When tetragonal Rh2ThSi2 (I4/mmm) is calculated with PET-MAD-S 1.6 (machine-learned potential), the ΔH_f is -1.2 eV per atom. When trigonal ordered Sr0.5Ca0.5CuSb (P-3m1) is calculated with DFT (PBE), the ΔH_f is -0.7 eV per atom. We ran optB88-vdW on a sheet of Sn2TeSSe2 (P2/m) (1 layer) (remark: doubtful: it includes the strain energy of another functional's geometry) and found that its ΔH_f is -0.2 eV per atom. When Bi2O2Se (I4/mmm) is calculated with MACE-MPA-0 (machine-learned potential), the ΔH_f is -1.1 eV per atom. Measurements on it find a formation enthalpy of -437.7 kJ/mol (298 K, temperature dependence of measured decomposition pressure). When orthorhombic ordered In0.25Al0.625Ga0.125As (Imm2) is calculated with PET-OMat-S (machine-learned potential), the ΔH_f is -0.4 eV per atom. We ran revTPSS on monoclinic ordered Hf0.5Zr0.25Ti0.25O2 (P2) (remark: doubtful: it includes the strain energy of another functional's geometry) and found that its ΔH_f is -3.3 eV per atom. When Sc5InY2N8 (Pm) is calculated with optB88-vdW (remark: doubtful: it includes the strain energy of another functional's geometry), the ΔH_f is -2.0 eV per atom. When tetragonal ordered Zr0.5Ti0.5S (P4mm) is calculated with DFT (PBEsol), the ΔH_f is -1.5 eV per atom. When trigonal Cr4Mo4CN7 (P3m1) is calculated with DFT (PBE) (remark: doubtful), the ΔH_f is -0.4 eV per atom. When trigonal Ge4Si3C (P3m1) is calculated with PET-OMat-S (machine-learned potential), the ΔH_f is 0.3 eV per atom. We ran DFT (r2SCAN) on trigonal Ag3Mg2Li (P-3m1) and found that its ΔH_f is -0.2 eV per atom. When monoclinic ZrCl4 (P2/c) is calculated with r2SCAN+rVV10 (remark: doubtful: it includes the strain energy of another functional's geometry), the ΔH_f is -2.1 eV per atom. In experiments on ZrCl4 (P2/c), the formation enthalpy is -233 kcal/mol (298 K).